Simulation summary

Sc2Ru2Al (Immm), on the lattice of Sc2Co2Al / MACE-MPA-0 (machine-learned potential) (remark: without LO-TO splitting) / top zone-centre optical mode: 452 cm⁻¹
tetragonal ordered Ge0.5Si0.5C (No. 115), +2.4% biaxial strain in the (001) plane / r²SCAN (remark: without LO-TO splitting) / top zone-centre optical mode: 756 cm⁻¹
Ga3AlPAs3 (Amm2), -0.75% biaxial strain in the (001) plane / PBEsol+D3(BJ) (remark: without LO-TO splitting) / top zone-centre optical mode: 390 cm⁻¹
CdBe4S2Se3 (Imm2) / r²SCAN (remark: without LO-TO splitting) / top zone-centre optical mode: 600 cm⁻¹
trigonal discandium carbide (No. 164), -1% biaxial strain in the (0001) plane / r²SCAN (remark: without LO-TO splitting) / top zone-centre optical mode: 491 cm⁻¹
rhombohedral LaAuO2 (No. 166), on the lattice of AgLaO2 / HSE06 (remark: without LO-TO splitting) / top zone-centre optical mode: 611 cm⁻¹
tetragonal germanium disulphide (No. 122), -1.2% biaxial strain in the (110) plane / HSE06 (remark: without LO-TO splitting) / top zone-centre optical mode: 416 cm⁻¹
tetragonal Sn2HgMgP4 (No. 82) / GGA-PBEsol (remark: without LO-TO splitting) / top zone-centre optical mode: 362 cm⁻¹
SrPtZn (P63/mmc) / HSE12 (remark: without LO-TO splitting) / top zone-centre optical mode: 190 cm⁻¹
Mg2SiSe4 (Fd-3m), at 1.5 GPa / PBEsol+U (remark: without LO-TO splitting) / top zone-centre optical mode: 399 cm⁻¹
cubic CuNi7 (No. 225) / PET-OMat-S (machine-learned potential) (remark: without LO-TO splitting) / top zone-centre optical mode: 304 cm⁻¹
V4MoAl (P4/mmm), at 4 GPa / HSE06 (remark: without LO-TO splitting) / top zone-centre optical mode: 361 cm⁻¹
orthorhombic TaSc2AsO8 (No. 65) / SevenNet-l3i5 (machine-learned potential) (remark: without LO-TO splitting) / top zone-centre optical mode: 797 cm⁻¹
AuInSn (P63mc) / PET-OMat-S (machine-learned potential) (remark: without LO-TO splitting) / top zone-centre optical mode: 116 cm⁻¹
orthorhombic AlIn3P3Sb (No. 25), on the lattice of In3AlAs3Sb / GGA-PBEsol (remark: without LO-TO splitting) / top zone-centre optical mode: 341 cm⁻¹
orthorhombic Sn2Cd2HgTe5 (No. 44) / GGA-PBEsol (remark: without LO-TO splitting) / top zone-centre optical mode: 119 cm⁻¹
Sc2CS (R3m), +1% biaxial strain in the (0001) plane / GGA-PBEsol (remark: without LO-TO splitting) / top zone-centre optical mode: 528 cm⁻¹
orthorhombic lanthanum yttriate / r²SCAN+D3(BJ)-ATM (remark: without LO-TO splitting) / top zone-centre optical mode: 612 cm⁻¹
BaIn2Ga2 (I4/mmm), +2.4% biaxial strain in the (110) plane / HSE06 (remark: without LO-TO splitting) / top zone-centre optical mode: 192 cm⁻¹
C40 chromium disilicide, +4.5% uniaxial strain along [11-20] / LDA (remark: without LO-TO splitting) / top zone-centre optical mode: 485 cm⁻¹ [measured: CrSi2 (P6222): highest zone-centre phonon = 456 cm⁻¹ (the highest Raman-active mode, at 295 K, by Raman spectroscopy, on a single crystal)]
AuIn2 (Fm-3m) / GGA-PBEsol (remark: without LO-TO splitting) / top zone-centre optical mode: 121 cm⁻¹
tetragonal dimanganese boride (No. 140) / MACE-MPA-0 (machine-learned potential) (remark: without LO-TO splitting) / top zone-centre optical mode: 434 cm⁻¹
orthorhombic NbTaAs2O10 (No. 38) / HSE06 (remark: without LO-TO splitting) / top zone-centre optical mode: 1035 cm⁻¹
monoclinic TaNb2 (No. 12), +0.5% uniaxial strain along [100] / MACE-MPA-0 (machine-learned potential) (remark: without LO-TO splitting) / top zone-centre optical mode: 180 cm⁻¹